Simulation summary

Calculations on C10H12P2O4 [P-1] (at a pressure of 2 GPa) with r2SCAN+D3(BJ) yield a cell volume per atom of 9.2 Å3/atom.
With r2SCAN+D3(BJ), we obtain for ZnIn2Se4 (zinc indium selenide) [R3m] (+1% biaxial strain parallel to (0001)) a cell volume per atom of 26.4 Å3/atom. Experimentally, unstrained ZnIn2Se4 (I-4) has a volume of 26.60 Å³/atom (diffraction).
With MACE-MPA-0+D3(BJ) (machine-learned potential), we obtain for CClSb [I4mm] a cell volume per atom of 38.3 Å3/atom.
Calculations on Ni3PdTi2HfSb4 [Pm] with HSE03 yield a cell volume per atom of 18.4 Å3/atom.
Calculations on MoH3F3 [R3m] (at 12 GPa) with HSE06+D3 yield a cell volume per atom of 7.5 Å3/atom.
With DFT-r2SCAN, we obtain for AgZnGaS3 [Cm] (-2% biaxial strain in the (001) plane) a cell volume per atom of 20.4 Å3/atom.
Calculations on GaIn6Sb7 [R3] with DFT-PBEsol yield a cell volume per atom of 33.7 Å3/atom.
Calculations on Sn3Ge2Si7 [Cm] (uniaxially strained by +2.4% along [001]) with GFN1-xTB (tight binding) yield a cell volume per atom of 24.3 Å3/atom.
Calculations on SnIn4Se4 [Pa-3] with r2SCAN+D3(BJ)-ATM yield a cell volume per atom of 29.2 Å3/atom.
With PET-OMAD-S (machine-learned potential), we obtain for Ru2PtPdNi4 [Pmm2] (-2% biaxial strain in the (010) plane) a cell volume per atom of 12.1 Å3/atom.
Calculations on InZr3N [Pm-3m] with DFT-r2SCAN yield a cell volume per atom of 18.3 Å3/atom.
With DFT-r2SCAN, we obtain for Co2AgCu [I-4m2] a cell volume per atom of 12.7 Å3/atom.